Calculations on MgCdO2 (R-3m) with HSE yield a V/N of 11 Å³ per atom.

With evGW0@r2SCAN, we obtain for orthorhombic Sr$_2$SnO$_4$ (No. 55) a computed VBM–CBM gap of 4.4 eV. When Sr2SnO4 (Cmce) is measured, the optical gap is 4.6 eV (roughly, at an unstated temperature, by optical absorption).

With HISS, we obtain for tetragonal BaMgAg$_2$Si (No. 119) a computed VBM–CBM gap of 0.0 eV.

With SevenNet-l3i5 (machine-learned potential), we obtain for monoclinic Na$_2$ZrO$_3$ (No. 15) a formation energy per atom of -2.5 eV/atom. As measured, it has a formation enthalpy of -1686 kJ/mol, or -2.913 eV/atom (powder, 298.15 K, hydrofluoric-acid solution calorimetry).